Computed values

We ran r2SCAN+U on Au3Cr7O12 in P-31m, no. 162 and found that its shear modulus is 71 GPa and its Young's modulus is 185 GPa.

When the (10-1) face of TiC2 in C2/c, no. 15 is calculated with r2SCAN meta-GGA, the work function is 3.66 eV.

We ran r2SCAN+U on FeGeO3(OH) in Pm, no. 6 and found that its formation energy is -1.61 eV/atom.

We ran HSE06 hybrid DFT on ZnGeN2 in I-42d, no. 122 and found that its net magnetic moment is 0.00 μB/atom.

When Mg6Zn2NiO9 in P-3m1, no. 164 (temperature: 300, grain: 20) is calculated with r2SCAN meta-GGA (remark: without scattering by spins), the lattice thermal conductivity in its best direction at 300 K by the Boltzmann equation in r2SCAN is 13.29 W/(m K), the mean lattice thermal conductivity with one isotope of each element at 300 K by the Boltzmann equation in r2SCAN is 11.67 W/(m K), the lattice thermal conductivity along a at 300 K by the Boltzmann equation in r2SCAN is 13.29 W/(m K), the lattice thermal conductivity along b at 300 K by the Boltzmann equation in r2SCAN is 13.29 W/(m K) and the lattice thermal conductivity along c at 300 K by the Boltzmann equation in r2SCAN is 6.82 W/(m K).

When Ag3TaO4 in P4_122, no. 91 is calculated with r2SCANh, the volume is 14.0 Å³/atom.

We ran r2SCAN+rVV10 on Li2Te in P63/mmc and found that its bulk modulus is 27 GPa.

We ran r2SCAN meta-GGA on the (331) face of Fe2CoRh in Fm-3m, no. 225 and found that its work function is 4.39 eV.

We ran r2SCAN+U on ZrV3O8 in Pc, no. 7 (temperature: 300) and found that its share of the heat-carrying phonons' scattering that is by four-phonon collisions at 300 K by the Boltzmann equation in r2SCAN+U is 4.2 % and its free path beyond which half of the heat is carried at 300 K by the Boltzmann equation in r2SCAN+U is 28.7 nm.

We ran HSE06 hybrid DFT on MgGa2GeN4 in I-42m, no. 121 and found that its formation energy is -0.57 eV/atom.

When SrN4 in Pnma, no. 62 is calculated with r2SCAN meta-GGA, the calculated least direct gap is 0.27 eV.

We ran r2SCAN+rVV10 on Ni2AlTe in P4/nmm, no. 129 and found that its bulk modulus is 50 GPa.

When LiSr2UO4N in Cmme, no. 67 is calculated with r2SCAN+U, the shear modulus is 18 GPa and the Young's modulus is 51 GPa.

We ran r2SCAN meta-GGA on ScAl18N17 in P3m1 and found that its bulk modulus is 187 GPa.

When YOsGe in Pnma, no. 62 is calculated with Meep, on r2SCAN, the contrast of the mask's dense lines is 96.0 % and the mask's difference in best focus between two pitches is 6.0 nm.

We ran r2SCAN+D4 on Ac2HPO2 in Pbcm, no. 57 and found that its volume is 19.2 Å³/atom.

When MgCuAs in P4/nmm, no. 129 is calculated with r2SCAN meta-GGA, the volume is 16.4 Å³/atom. Experiment gives MgCuAs (P4/nmm) a volume of 16.31 Å³/atom (diffraction).

When Cd2Sn2SbP3 in C2, no. 5 is calculated with r2SCAN+rVV10, the density is 5.16 g/cm³, the energy above competing phases is 25 meV/atom and the cohesive energy is 2.99 eV/atom.

We ran r2SCAN+rVV10 on Au3TaSe4 in P-43m, no. 215 and found that its volume is 27.2 Å³/atom.

We ran TASK on Mg4GeP4 in P-43m, no. 215 and found that its calculated band gap is 0.00 eV.

We ran HSE06 hybrid DFT on LaSc2CrTe6 in Cmc21 and found that its density is 5.22 g/cm³ and its energy above competing phases is 33 meV/atom.

When MgRh3Al2 in P4/mmm, no. 123 is calculated with Meep, on r2SCAN, the wire-grid extinction ratio at 248 nm is 18.9 dB and the wire-grid transmittance at 248 nm is 45 %.

When the (100) face of LiMg2SbP in Cmcm, no. 63 is calculated with r2SCAN+rVV10, the work function is 4.00 eV.

When luzonite Ga3AlAs4 in P-43m, no. 215 is calculated with r2SCAN meta-GGA, the volume is 22.8 Å³/atom.

We ran r2SCAN+rVV10 on Sc2IrIn in Fm-3m, no. 225 and found that its bulk modulus is 125 GPa.

When the (011) face of Ca2BiNbO6 in P2_1/c, no. 14 is calculated with r2SCAN meta-GGA (remark: perhaps lowered by a distortion), the surface energy is 0.66 J/m2.

When Bi2S5 in Ama2 is calculated with r2SCAN+rVV10, the volume is 27.0 Å³/atom.

We ran r2SCAN, with independent particles on Pb2V3O9 in P-3m1 and found that its film's extinction coefficient k at 365 nm is 2.35 and its film's refractive index n at 365 nm is 2.27.

When VO2F in Pmmn, no. 59 is calculated with HSE06 hybrid DFT, the calculated band gap is 3.26 eV.

When Hg2CdZnSe4 in P-42m, no. 111 is calculated with r2SCAN+rVV10, the formation energy is -0.49 eV/atom.

We ran r2SCAN+rVV10 on Ba6PdTe3 in P-3m1 and found that its largest atomic moment is 0.08 μB, its magnetisation is 0.00 T, its size of the spin polarisation at Fermi level is 0.00 % and its lead of parallel spins over the best other order is -22 meV per magnetic atom.

When Be4Si11H21 in P-1 is calculated with HSE06 hybrid DFT, the calculated least direct gap is 3.35 eV.